## Pt8PdAl2 [C2/m]
r²SCAN results
cell volume per atom: 15 A^3/atom

## Cu3 Ni1 Ti12 [I4/mmm]
PET-OMat-S (machine-learned potential) results
cell volume per atom: 16 A^3/atom

## ordered Cd$_{0.25}$Zn$_{0.75}$Se$_{0.5}$Te$_{0.5}$ [P3m1]
r2SCAN+D3(BJ)-ATM results
cell volume per atom: 27 A^3/atom

## B2 K1 O6 P1 [P$\bar{1}$]
HSE results
cell volume per atom: 11 A^3/atom

## N3 Ta1 V2 [R32]
GGA-PBEsol results
cell volume per atom: 9 A^3/atom

## orthorhombic BiFeO$_3$
HSE results
remark: not the ground state
cell volume per atom: 12 A^3/atom
experiment: BiFeO3 (R3c): volume 12.48 Å³/atom (diffraction)

## Ru3As2 [P-3m1]
r²SCAN results
cell volume per atom: 15 A^3/atom

## Ir4 Nb3 Zn1 [P4/mmm]
PET-OMat-S (machine-learned potential) results
cell volume per atom: 16 A^3/atom

## Ga2 Ge3 Lu3 Ni1 [P$\bar{6}$2m]
GGA-PBEsol results
cell volume per atom: 18 A^3/atom

## Ba1 Ga1 Pd2 Sb1 [P4/nmm]
PET-OMAD-S (machine-learned potential) results
cell volume per atom: 22 A^3/atom

## ordered ZnS$_{0.25}$Se$_{0.5}$Te$_{0.25}$ [Amm2]
PET-OMAD-S (machine-learned potential) results
cell volume per atom: 23 A^3/atom

## As1 Cs2 Cu1 [Cmcm]
PET-MAD-S 1.6 (machine-learned potential) results
cell volume per atom: 35 A^3/atom

## Ir5 Mo1 [Amm2]
SevenNet-0 (machine-learned potential) results
cell volume per atom: 15 A^3/atom

## CsVN2 [Fd-3m]
GGA-PBEsol results
cell volume per atom: 18 A^3/atom

## cubic NaO$_3$Cl
GGA-PBEsol results
cell volume per atom: 14 A^3/atom
experiment: volume 14.18 Å³/atom (diffraction)

## In3GaTeSe3 [Pm]
rev-vdW-DF2 results
cell volume per atom: 30 A^3/atom